formula  symmetry  functional  remark  static relative permittivity  experiment
paraelectric antimony sulfide iodide  -  r2SCAN+D3  -  134.0  SbSI (phase not stated): static permittivity 2000 (273 K, at 100 kHz)
calcium metavanadate  C2/m, #12  DFT-HSE06  it relaxed far from the starting structure  10.0  static permittivity 10.2 (ceramic, microwave frequency)
HgIn2Te4  I-42m, #121  DFT-r2SCAN  -  14.4  static permittivity 11.06 (defect stannite, single crystal, in the basal plane, 300 K, infrared reflectivity)
rock-salt magnesium sulphide  -  revPBE  -  17.2  static permittivity 11 (rock salt)
BaGa2Ge2O8  P2_1/c, #14  r2SCAN+D3  -  7.1  static permittivity 7 (P21/a, ceramic, at ~13 GHz, 98% dense)
cubic BZO  Pm-3m, #221  BLYP  -  86.0  static permittivity 43 (cubic perovskite)
chalcopyrite ZnSiAs2  I-42d  RPBE  -  15.1  -
inverse spinel cobalt gallate  Imma, #74  r2SCAN+rVV10, with HSE06's ε∞  -  10.3  CoGa2O4 (spinel, Fd-3m): static permittivity 9.2
Co4Nb2O9  P-3c1  r2SCAN+rVV10, with PBEsol+U's ε∞  -  21.6  static permittivity 16.4 (ceramic, at microwave frequency)
dicalcium magnesium disilicate  P-42_1m, #113  DFT-PBE  -  12.9  static permittivity 11.7 (in the basal plane, 295 K, capacitance)
BaY2CuO5  Pnma  r2SCAN, with HSE06's ε∞  -  17.6  static permittivity 9.4 (ceramic, microwave frequency)
CdCl2-type iron(II) chloride  -  DFT-HSE06  -  5.6  -
BN  F-43m  DFT (LDA)  -  6.7  static permittivity 7.1 (cubic, 300 K, IR reflectivity)
ferroelectric LN  -  DFT-r2SCAN  -  34.4  static permittivity 28 (single crystal, along polar axis)
cassiterite (stannic oxide)  -  B3LYP  -  11.4  static permittivity 12.6
silicon-I  -  PBE+D3  -  12.9  static permittivity 11.8 (pure)